First-principles data

LDA (VWN) gives Ru2GeSi [P4/mmm] (at 8 GPa) a density of states within about 0.2 eV of the Fermi level of 0.151 states/eV per atom and a mean Fermi velocity of 8.575 10⁵ m/s.
LDA+SOC predicts that Nb has a density of states within about 0.2 eV of the Fermi level of 1.487 states/eV per atom and a mean Fermi velocity of 5.692 10⁵ m/s.
DFT-PBE gives Cu6GaSn [Pmm2] (+0.8% biaxial strain in the (001) plane) (remark: doubtful: the k-mesh, or the interpolation on it, may be too coarse) a density of states within about 0.2 eV of the Fermi level of 0.290 states/eV per atom.
DFT-PBEsol predicts that CoSb2 [Pnnm] has a density of states within about 0.2 eV of the Fermi level of 0.312 states/eV per atom.
WC gives LuIn2Ga [P4/mmm] (+0.8% uniaxial strain along [100]) a density of states within about 0.2 eV of the Fermi level of 0.397 states/eV per atom and a mean Fermi velocity of 7.457 10⁵ m/s.
DFT-PBEsol gives A15 Zr3Au a density of states within about 0.2 eV of the Fermi level of 1.059 states/eV per atom.
DFT (r2SCAN) gives HfTa2Mo2C5 [C2/m] (+1.5% shear strain between [100] and [010]) a density of states within about 0.2 eV of the Fermi level of 0.280 states/eV per atom.
revTPSS predicts that MoSiC2 [P3m1] has a density of states within about 0.2 eV of the Fermi level of 0.416 states/eV per atom.
LDA (VWN) predicts that NiCuAl2 [P4mm] has a density of states within about 0.2 eV of the Fermi level of 0.311 states/eV per atom and a mean Fermi velocity of 6.653 10⁵ m/s.
WC gives GaPb [P6_3/mmc] a density of states within about 0.2 eV of the Fermi level of 0.400 states/eV per atom and a mean Fermi velocity of 10.16 10⁵ m/s.
DFT (r2SCAN) gives hcp Tc [P63/mmc] (+1.2% uniaxial strain along [1-100]) a density of states within about 0.2 eV of the Fermi level of 0.958 states/eV per atom, a mean Fermi velocity of 5.140 10⁵ m/s, an energy relative to the unstrained cell of 1.938 meV/atom and a uniaxial stress, positive in tension of 4.047 GPa.
DFT (r2SCAN) gives CoAgSi2 [Pmc2_1] (-3% biaxial strain in the (100) plane) a density of states within about 0.2 eV of the Fermi level of 0.329 states/eV per atom.
In experiments on LaCrGe3 (P63/mmc), the ordered moment is 1.25 μB (hexagonal BaNiO3-type, for Cr). DFT-PBEsol predicts that LaCrGe3 [P6_3/mmc] has a density of states within about 0.2 eV of the Fermi level of 0.388 states/eV per atom, a spin polarisation near the Fermi level of -46.77 % and a largest spin moment on one atom of 1.488 μB.
AM05 gives W5Mo2 [I4/mmm] (+2.4% biaxial strain in the (001) plane) a density of states within about 0.2 eV of the Fermi level of 0.529 states/eV per atom.
DFT-PBEsol gives MnCoPtNi [Pmmm] (remark: doubtful) a density of states within about 0.2 eV of the Fermi level of 1.129 states/eV per atom, a mean Fermi velocity of 2.536 10⁵ m/s and a spin polarisation near the Fermi level of 32.71 %.
DFT-PBE gives TaWCN [R3m] (on the lattice of TaNbCN) a density of states within about 0.2 eV of the Fermi level of 0.319 states/eV per atom and a mean Fermi velocity of 6.628 10⁵ m/s.